DFT results

VGaC2 (11-20) in P6_3mc, 8.2 Å thick by PBEsol => ionization potential (IP) 4.54 eV
Zr3S4Se2 in C2/m, 2D form, 2-layer stack by PBE0@PBE => conduction band minimum below the vacuum level 4.58 eV
Al3Ni3Zr2Hf in Amm2 by PBEsol => volumetric mass density 7.377 g/cm^3, average nearest-neighbour interatomic distance 2.550 Å, lattice parameter along the a axis 3.458 Å, cell parameter along the b axis 11.78 Å, lattice constant c 6.832 Å, Zr–neighbour distance averaged over the 11 closest atoms 2.849 Å
brucite MgH2O2, 2D form, 5-layer stack by HSE06@PBE => theoretical band gap Eg 5.02 eV
Al6WNb in Cmmm, neutral aluminum-site vacancy (V_Al) (site 2 of 3), pure-element reservoirs, 32-atom supercell by PET-OMat-S (machine-learned potential) => E_form 1.48 eV
Ga2SeS in Cm, 2D form, 2-layer stack by PBE+D3(BJ) (remark: doubtful) => reciprocal of the direction-averaged inverse hole effective mass 2.930 m_e
tetragonal rutile VO2 (001), 5.7 Å thick by PBE => D(E) averaged from about 0.2 eV below to about 0.2 eV above EF 0.495 states/eV per atom, spin polarization P close to the Fermi level 99.22 %, largest single-site spin moment (m_max) 1.126 μ_B
h-RuZrP (10-10) in P-62m, 5.6 Å thick by PBEsol => WF 3.65 eV
W4S3O5 in Cm by MACE-MPA-0+D3(BJ) (machine-learned potential) => bulk modulus K 43 GPa
LiH in Fm-3m, cobalt substituting for lithium (Co_Li), 1 out of 27 by PBE => total magnetization of the cell 2 μ_B, largest single-site spin moment (m_max) 1.485 μ_B
face-centered cubic Pt (001), 17.6 Å thick by RPBE => WF 5.50 eV; vs lab value: Pt (Fm-3m): work function = 5.65 eV (photoelectric effect and contact potential difference)
SnGeF4 in P2_1, 2D form, 2-layer stack by rVV10 => conduction band minimum below the vacuum level 2.63 eV
Al2CuAg (110) in P4mm, 8.0 Å thick by LDA => D(E) averaged from about 0.2 eV below to about 0.2 eV above EF 0.372 states/eV per atom
TlCu2Te2 (100) in I4/mmm, 3.9 Å thick by r2SCAN => surface energy γ 0.23 J/m2
Pt3SSe2Te3 in P3m1, sheet, 2 layers by PBE+D3(BJ) => average nearest-neighbour interatomic distance 2.587 Å, thickness between the outermost atoms 27.35 Å, mean interlayer d-spacing 14.69 Å
alpha-VSr2O4 (001) in I4/mmm, 6.3 Å thick by AM05 (remark: doubtful: it includes the strain energy of another functional's geometry) => surface energy γ 0.70 J/m2
CoFeB in Ima2, +1.5% (001) epitaxial strain, {100} in tetragonal indexing by r2SCAN => D(E) averaged from about 0.4 eV below to about 0.4 eV above EF 0.519 states/eV per atom, spin polarization P close to the Fermi level -52.15 %, largest single-site spin moment (m_max) 2.456 μ_B
Al2Ga3InN6 in Cm, neutral aluminum-site vacancy (V_Al) (site 2 of 2), 36-site supercell by PBEsol => total magnetization of the cell 2.993 μ_B, largest single-site spin moment (m_max) 0.449 μ_B
TiZrSi4 (110) in F222, 8.6 Å thick by PBE => average nearest-neighbour interatomic distance 2.546 Å, z_max − z_min of the slab's atomic positions 7.719 Å, shortest interatomic contact 2.448 Å
Co4CuZnS8 in F-43m by PBE => D(E) averaged from about 0.4 eV below to about 0.4 eV above EF 0.360 states/eV per atom, CuCo2S4–ZnCo2S4 mixing energy (I41/amd endmembers as reference) 7.747 meV/atom
MgCdSTe (11-20) in P3m1, 4.3 Å thick by PBEsol => surface energy γ 0.27 J/m2
NiIrSi2 in Pmn21 by vdW-DF-cx => theoretical band gap Eg 0.00 eV
MgZn in Amm2 by PET-OMat-S (machine-learned potential) (remark: doubtful: it relaxed to a cell whose proportions differ from the given one's by over 8%) => ΔHf -0.05 eV/atom; vs lab value: MgZn (phase not stated): formation enthalpy = -17.6 kJ/mol
B3N2P (010) in Cm, 4.0 Å thick by PBE+D3(BJ) => D(E) averaged from about 0.2 eV below to about 0.2 eV above EF 0.119 states/eV per atom